{"formula": "Cd8Zn23FeTe32 (cadmium zinc iron telluride)", "sg": "No. 111", "xc": "r²SCAN+rVV10", "remark": "the magnetic order is undecided", "total magnetic moment per atom [Bohr magnetons per atom]": 0.00}
{"formula": "TiAl2Si (titanium aluminum silicide)", "sg": "No. 119", "case": "(112) face, slab: large", "xc": "RPBE", "E_ad of H using RPBE [eV]": -0.34, "energy of adsorption of CH3 (GGA-RPBE) [eV]": 0.39, "difference in adsorption energy (H minus CH3) calculated with the RPBE functional [eV]": -0.73}
{"formula": "Ca4Bi6O13 (calcium bismuth oxide)", "sg": "No. 38", "xc": "HSE", "calculated fundamental gap including spin–orbit effects [eV]": 2.79, "measured": "band gap 2.82 eV (powder, diffuse reflectance)"}
{"formula": "Zr3Al3C5", "sg": "P63/mmc", "case": "interstitial F", "xc": "r²SCAN", "change in cell volume induced by one extra fluorine atom [Å^3]": 7.8, "change in total magnetic moment of the cell on adding one F atom [μ_B]": 0.00}
{"formula": "maslovite (BiPtTe)", "xc": "r²SCAN", "modulus of rigidity [GPa]": 38, "E [GPa]": 100}
{"formula": "AgPb15Te24", "sg": "P1", "xc": "r²SCAN+rVV10", "total magnetic moment per atom [Bohr magnetons per atom]": 0.00}
{"formula": "Cu2 Ge1 S4 Sr1", "sg": "No. 121", "xc": "r²SCAN", "E_form [eV atom⁻¹]": -0.90}
{"formula": "YRh2 intermetallic", "sg": "No. 194", "case": "(21-30) face", "xc": "r²SCAN+rVV10", "surface energy [J/m^2]": 2.18}
{"formula": "LaPdIn4 intermetallic", "sg": "No. 63", "xc": "r²SCAN", "average energy of a set of vacancies [eV]": 0.83}
{"formula": "InPO4·H2O", "sg": "No. 2", "xc": "HSE", "E_form [eV atom⁻¹]": -1.78}
{"formula": "(110) Ti3P-type Ta3Si surface", "xc": "r²SCAN+rVV10", "surface energy [J/m^2]": 2.73}
{"formula": "Cu2BeSiTe4", "sg": "I-42m", "case": "(103) surface", "xc": "r²SCAN+rVV10", "surface energy [J/m^2]": 0.61}
{"formula": "Cu2 Si1 Te4 Zn1", "sg": "No. 82", "xc": "HSE", "E_form [eV atom⁻¹]": -0.32}
{"formula": "Sr3Pd2As3 (strontium palladium arsenide)", "sg": "No. 63", "case": "(001) face", "xc": "RPA, on RPBE's structures", "hydrogen adsorption energy in the random phase approximation [eV]": -0.19}
{"formula": "Ca2Rh3Ga5", "sg": "Ibam", "case": "(011) surface", "xc": "r²SCAN", "workfunction [eV]": 3.84}
{"formula": "AcNiIn", "sg": "C2/m", "xc": "r²SCAN", "atomic volume [Å3/atom]": 25.0}
{"formula": "(10-12) 4H-metallic silver surface", "xc": "r²SCAN", "workfunction [eV]": 4.25, "measured": "Ag (Fm-3m): work function 4.46 eV (average value)"}
{"formula": "NdCu2Zn9 intermetallic", "sg": "No. 141", "xc": "r²SCAN", "atomic volume [Å3/atom]": 15.0}
{"formula": "Zr5Ge3 (zirconium germanide)", "sg": "No. 193", "xc": "r²SCAN", "elongation of the equilibrium crystal habit": 1, "ECS flatness": 1.106, "relative area of the most exposed facet family in the Wulff construction [%]": 38, "mean surface energy of the equilibrium morphology [J/m^2]": 1.84, "formation energy at a particle size of 5 nm [eV atom⁻¹]": -0.588, "equilibrium crystal shape (ECS) sphericity Ψ": 0.96}
{"formula": "Sr2Zn2In intermetallic", "sg": "No. 15", "case": "(010) face", "xc": "r²SCAN", "surface energy [J/m^2]": 0.70}
{"formula": "Cr47C48As", "sg": "P-62m", "xc": "r²SCAN", "atomic volume [Å3/atom]": 8.2}
{"formula": "BaCu2In5 intermetallic", "sg": "No. 71", "xc": "r²SCAN", "atomic volume [Å3/atom]": 23.7}
{"formula": "Hg1 P1 Sb1 Sn3", "sg": "No. 11", "case": "anion: P", "xc": "r²SCAN+rVV10", "hydrolysis energy (forming PH3) [eV per H₂O]": -0.45}
{"formula": "dipotassium trimolybdate", "sg": "No. 15", "xc": "r²SCAN", "crystal density [g/cm^3]": 3.58, "ΔE vs. competing phases [meV per atom]": 8, "E_coh [eV atom⁻¹]": 5.34, "measured": "density 3.64 g/cm³ (single crystal, X-ray density, X-ray diffraction)"}